First-principles data

Task: estimate the DFT-r2SCAN result for TiP2 (Pnma).
Answer: modulus of elasticity in shear 96 GPa and Young's modulus of elasticity 234 GPa

Q: What does r2SCAN+rVV10 give for AgInI4 (I-4, #82)?
A: The theoretical density is 5.05 g/cm3, the energy above the convex hull of competing phases is -3 meV per atom and the cohesive energy is 2.44 eV per atom.

Task: estimate the DFT-r2SCAN result for the (110) face of Na3SbTe3 (P213, #198).
Answer: surface energy per unit area 0.24 J m-2

Q: What does DFT-PBEsol give for Ni2SbTe (P-6m2, #187)?
A: The theoretical bandgap energy is 0.00 eV.

Q: What does DFT-r2SCAN give for the (110) face of Pd2PtCu (Cmmm, #65)?
A: The surface energy per unit area is 1.63 J m-2.

Q: What does DFT-HSE06 give for NaAlH4 (I41/a)?
A: The theoretical direct band gap is 5.92 eV.

Task: estimate the r2SCANh result for LaRhTe (F-43m, #216).
Answer: magnetic moment 0.00 μB per atom

Task: estimate the DFT-r2SCAN result for SnSiO4 (I-4, #82).
Answer: ΔEf -2.21 eV per atom

Task: estimate the DFT-r2SCAN result for RbLiS (P4/nmm, #129).
Answer: bulk modulus B 27 GPa

Q: What does DFT-r2SCAN give for cubic double perovskite Ba2ScOsO6?
A: The ΔEf is -2.80 eV per atom.

Task: estimate the r2SCAN+rVV10 result for the (10-10) face of Na3LiS4 (P-6m2, #187).
Answer: surface energy per unit area 0.39 J m-2

Q: What does DFT-r2SCAN give for Fe5Ni7 (C2/m)?
A: The largest site-resolved magnetic moment is 3.01 μ_B, the net magnetization is 1.68 T, the magnitude of the spin polarization at the Fermi level is 57 % and the E(lowest non-FM order) − E(FM) is 65 meV per magnetic atom.

Q: What does DFT-r2SCAN give for V3MoO6 (R32, #155)?
A: The volume is 10.2 Å3/atom.

Task: estimate the DFT-r2SCAN result for NiAuSn (P63/mmc).
Answer: ΔEf 0.19 eV per atom

Q: What does r2SCAN+U give for La3CuO6 (P2/m, #10)?
A: The modulus of elasticity in shear is 53 GPa and the Young's modulus of elasticity is 141 GPa.

Q: What does PBEsol+DMFT at 600 K with a fixed double counting give for Nb6Mo5Rh (Immm, #71)?
A: The share of the density of states projected onto magnetic ions at the poorer gap edge in dynamical mean-field theory (0 if there is no gap or a wide band sets it) is 0.00 %.

Q: What does DFT-r2SCAN give for Ti3MoRh (I4mm, #107) (remark: the crystal is unstable)?
A: The energy released on H2 uptake is 1.94 eV per molecule.

Task: estimate the r2SCAN+DMFT at 600 K with a fixed double counting result for TiV2C3 (C2/m, #12).
Answer: share of the density of states projected onto magnetic ions at the poorer gap edge in dynamical mean-field theory (0 if there is no gap or a wide band sets it) 0.00 %

Task: estimate the r2SCAN+rVV10 result for Zr5Sn3B (P63/mcm, #193).
Answer: volume 20.3 Å3/atom

Task: estimate the DFT-HSE06 result for InGeSe (R-3m, #166).
Answer: theoretical bandgap energy 0.69 eV

Task: estimate the DFT-HSE06 result for Li2GeN2 (P21/c).
Answer: theoretical direct band gap 4.22 eV and theoretical Eg^SOC 4.20 eV

Q: What does r2SCAN+U+rVV10 give for Fe3H9S2O15 (P1, #1)?
A: The largest site-resolved magnetic moment is 4.01 μ_B, the net magnetization is 0.00 T and the E(lowest non-FM order) − E(FM) is -86 meV per magnetic atom.

Task: estimate the the RPA on a reaction (on r2SCAN's orbitals) result for MoNiP (P-62m, #189).
Answer: energy released on reaction with solid S (RPA) 1.18 eV per S atom

Task: estimate the DFT-r2SCAN result for praseodymium chromate(V) (PrCrO4) (I41/amd, #141).
Answer: volume 14.6 Å3/atom
Measurements on it find a volume of 14.45 Å³/atom (diffraction).